DFT results

Sn3Mg [I4/mmm] by DFT-r2SCAN => mean atomic volume 25.5 Å^3/atom
TiV2SiC4 [P3m1], +2.25% uniaxial strain along [0001] by WC => mean atomic volume 11.5 Å^3/atom
Lu2SbO2 [I4/mmm] by MACE-MPA-0 (machine-learned potential) => elastic tensor component C44 22.61 GPa, VRH Poisson's ratio 0.319, polycrystalline longitudinal elastic wave velocity vl 4.015 km s⁻¹, transverse acoustic velocity vT in polycrystalline form 2.069 km s⁻¹, Debye temperature (elastic) 261.2 K
Ag3Ir2 [R-3m] by HSE12s (remark: without LO-TO splitting) => highest-frequency Γ mode without LO–TO splitting 182 1/cm
HfSeH2 [R3m], -0.75% biaxial strain in the (0001) plane by DFT-PBEsol => E_strained − E_unstrained 1.247 meV atom⁻¹, average in-plane normal stress (+ tensile, − compressive) -2.319 GPa
Ag8SF6 [R-3], +1% biaxial strain in the (10-10) plane by r2SCAN+rVV10 => E_strained − E_unstrained 0.248 meV atom⁻¹, average in-plane normal stress (+ tensile, − compressive) 0.258 GPa
SnPb3S2Se2 [Cmmm], at 4 GPa by DFT (LDA) => lowest zone-center optical phonon frequency (negative if imaginary) 23.32 1/cm
AlHCl [I4/mmm], on the lattice of InHCl by DFT-r2SCAN (remark: without LO-TO splitting) => highest-frequency Γ mode without LO–TO splitting 4403 1/cm
Al3InSb2As2 [R3m] by r2SCAN+D3(BJ) => ΔEf -0.34 eV atom⁻¹
ZrHf3C2N2 [P-6m2] by DFT-r2SCAN => ΔEf -1.39 eV atom⁻¹
BaSr5SSe3Te2 [Cm] by vdW-DF-C09 (remark: doubtful: it includes the strain energy of another functional's geometry) => energy of mixing ΔE_mix (reference states: Ba6SSe3Te2 and Sr6SSe3Te2, both in space group C2/m) 0.059 meV atom⁻¹
Zn7Se3Te4 [R3m] by DFT-r2SCAN => computed smallest direct gap 1.000 eV
InAlSc [F-43m] by r2SCAN+rVV10 => ΔEf -0.20 eV atom⁻¹
pyrochlore Ti2Lu2O7, +0.5% uniaxial strain along [001] by DFT-HSE06 => computed smallest direct gap 4.341 eV
WMoNaK3O8 [P3m1] by DFT-PBEsol => lowest zone-center optical phonon frequency (negative if imaginary) -40.20 1/cm
CaSr2Se3 [P-3m1] by DFT-r2SCAN => mean atomic volume 29.3 Å^3/atom
1T-PtS2, +3.38% shear strain between [1-100] and [0001] by MACE-MPA-0+D3(BJ) (machine-learned potential) => E_strained − E_unstrained 0.881 meV atom⁻¹, τ_shear 0.434 GPa
AlFeMn [Fmm2] by DFT-PBEsol => net magnetic moment μ 0.06 μB per atom
RbNaPH [P3m1] by DD-r2SCANH => computed smallest direct gap 2.731 eV
hcp Au, +1% uniaxial strain along [11-20] by DFT-HSE06 (remark: doubtful: the k-mesh, or the interpolation on it, may be too coarse; without LO-TO splitting) => highest-frequency Γ mode without LO–TO splitting 139 1/cm
Ti3HfC2N2 [I4/mmm] by r2SCAN+D3(BJ) => ΔEf -1.54 eV atom⁻¹
HgGa4P4S [R3m] by r2SCAN+SOC (remark: doubtful: it includes the strain energy of another functional's geometry) => ΔEf -0.48 eV atom⁻¹
T′-CuLa2O4, -2% biaxial strain in the (001) plane by vdW-DF3-opt1 => mean atomic volume 13.8 Å^3/atom; vs experiment: unstrained CuLa2O4 (Cmce): volume 13.58 Å³/atom (diffraction)
InGa4BSb6 [P3m1] by r2SCAN+D3(BJ) => mean atomic volume 27.6 Å^3/atom